Computed values

DFT-LDA predicts that CsAsCl6 (F-43m, cubic) has a volume of 27 Å³/atom. GGA-PBEsol gives KNaPH (P3m1, trigonal) (remark: without LO-TO splitting) an ω_max(Γ) of 2104 cm-1. r²SCAN predicts that Au3AsS4 (Pmn2_1, orthorhombic) has a volume of 26 Å³/atom. r²SCAN gives Gd3Pd3AlGa2 (Amm2, orthorhombic) (with the lattice vectors of Gd3Ni3AlGa2) a magnetization M of 2.5 μ_B/atom. SevenNet-l3i5+D3(BJ) (machine-learned potential) gives delafossite CuInO2 (R-3m) (-1.5% uniaxial strain along [1-100]) an E_strain of 1.107 meV/atom and an applied uniaxial stress (σ > 0 for tension) of -1.699 GPa. HSE gives Sc2MnVO6 (R3, rhombohedral) a magnetization M of 0.6 μ_B/atom. MACE-MPA-0 (machine-learned potential) predicts that MnAu3 (I4/mmm, tetragonal) (remark: not the ground state) has a C44 of 39.83 GPa, a Poisson's ratio (Hill) of 0.396, an aggregate compressional wave velocity VP of 3.208 km/s, an isotropic aggregate VS of 1.331 km/s and a Debye temperature (elastic) of 173.0 K. HSE predicts that CsHgNO3Cl2 (P6_3/mmc, hexagonal) has a calculated Eg (direct) of 4.876 eV. Experimentally, it has a band gap of 3.1 eV. GGA-PBEsol gives Al2SbP (I-42d, tetragonal) a strong-absorption onset (α = 10 μm⁻¹) of 2.223 eV, an optical reflectivity at a wavelength of 589 nm of 35.74 %, a refractive index at 589 nm of 3.936, an extinction coefficient κ (λ = 589 nm) of 0.368, a refractive index at 193 nm of 0.965 and an extinction coefficient κ (λ = 193 nm) of 2.497. r²SCAN gives Zn3Hg2S4Te (Imm2, orthorhombic) (under biaxial strain of +0.8% in the (001) plane) a longest Te bond length in the first coordination shell of 2.786 Å and a strain perpendicular to the (001) plane of -1.079 %. GGA-PBEsol predicts that CSi5 (P-3m1) has a DOS within ~0.4 eV of EF of 0.137 states/eV per atom. GGA-PBEsol gives CuAu-type InGaP2 (under biaxial strain of +2.4% in the (001) plane) a cell parameter a of 4.085 Å, a cell parameter along the c axis of 5.549 Å, a mass density of 4.421 g/cc, an avg. NN distance rNN of 2.438 Å, a shortest Ga–neighbor distance in the first coordination shell of 2.405 Å and a longest Ga bond length in the first coordination shell of 2.405 Å.